Simulation summary

[PBEsol] orthorhombic MoO₃: density = 4.593 g/cm³, mean distance to the nearest neighbour = 1.893 Å, lattice constant a = 5.360 Å, lattice constant b = 7.413 Å, lattice constant c = 5.239 Å, mean distance from the Mo site to its 6 nearest neighbours = 1.895 Å [measured: density 4.71 g/cm³ (orthorhombic), a = 3.962, b = 13.86, c = 3.697 Å (alpha, orthorhombic layered, powder, Pbnm setting, diffraction, on the paper's own axes)]
[PET-OMat-S (machine-learned potential)] Ag4Sn2S2Te3Se in P1: shear modulus (Hill average) = 11.67 GPa, Young's modulus (Hill average) = 31.87 GPa, highest zone-centre vibration of the computed cell = 266.1 cm⁻¹, energy of mixing from Ag2SnSSe2 and Ag2SnSTe2 in the Cmc21 structure = 2.172 meV/atom, Poisson's ratio (Hill average) = 0.365, longitudinal speed of sound in a polycrystal = 3.162 km/s
[HSE06] Ag₂Cu₂TiSe₄ in I4̄2m: lowest optical phonon at the zone centre (negative if imaginary) = 44.49 cm⁻¹
[PBEsol] La₂Ag₃Al in Cm: lowest optical phonon at the zone centre (negative if imaginary) = 63.36 cm⁻¹, electron-phonon coupling constant λ = 0.495, electrons' mean free path at 300 K = 3.421 nm
[HSE06] Ca4P2ClBr in P2/m: theoretical smallest direct gap = 2.330 eV
[PBEsol] NbPdAl in P6₃/mmc, in the unit cell of NbPdGa: resistivity at 300 K = 39.2 μΩ cm
[HSE06] Na₂Li₂CaP₂ in R3̄m, in the unit cell of Na₂Li₂SrP₂ (remark: without LO-TO splitting): top optical phonon = 386 cm⁻¹
[r²SCAN] ScAl₂Si in I4̄m2: resistivity at 300 K = 13.9 μΩ cm
[B3LYP] Pb₄Se₂STe in Cmmm: theoretical smallest direct gap = 1.407 eV
[Hartree-Fock] In₆PSb₅ in C222: volume = 34.5 Å³ per atom
[HSE06] VFe₄AlGe₂ in R3̄m, in the unit cell of VFe₄AlSi₂: theoretical band gap = 1.27 eV
[r²SCAN] Ni₂AgIn in P4/mmm: lowest optical phonon at the zone centre (negative if imaginary) = 100.5 cm⁻¹
[r²SCAN] ZnTiF₆ in Fm3̄m, (001)-plane biaxial strain: +1.5%: static permittivity = 8.7
[PBEsol] Hg₃Zn₅S₅Se₃ in P3m1, (0001)-plane biaxial strain: -1.2%: lowest optical phonon at the zone centre (negative if imaginary) = 12.10 cm⁻¹
[PBEsol+D3(BJ)] zinc-blende BP in F4̄3m, (111)-plane biaxial strain: -1.2%: volume = 11.1 Å³ per atom [measured: unstrained BP (F-43m): volume 11.77 Å³/atom (diffraction)]
[PBEsol] Na₂SrSbH in P4/mmm: energy of formation = -0.58 eV per atom
[PET-MAD-S 1.6 (machine-learned potential)] Cs₂ZnPbCl₆ in Fm3̄m: volume = 30.1 Å³ per atom
[MS0] LiTaOsSi in F4̄3m: volume = 13.6 Å³ per atom
[PBEsol] TaCu₃Al₂ in P4/mmm: elastic constant C33 = 197.1 GPa, elastic constant C44 = 123.8 GPa, Drude plasma energy (mean over directions) = 5.543 eV, Drude plasma energy (in the basal plane) = 6.212 eV, Drude plasma energy (along c) = 3.872 eV, resistivity times mean free path, ρλ (mean over directions) = 12.15 10⁻¹⁶ Ω m²
[r²SCAN] K₂LaTlI₆ in R3, in the unit cell of K₂YTlI₆: theoretical band gap = 3.29 eV
[PBEsol] β-YAl3 in R-3m: volume = 19.0 Å³ per atom
[PBEsol] SrNi2Si2 in I4/mmm, -3.6% biaxial strain in the (001) plane (remark: without LO-TO splitting): top optical phonon = 376 cm⁻¹
[PBEsol] Ag₅Sn in R32: energy of formation = -0.04 eV per atom
[HSE12] rhombohedral LaFeO₃: largest spin moment on one atom = 4.239 μB [measured: LaFeO3 (orthorhombic perovskite, Pnma): ordered moment 4.6 μB (for Fe)]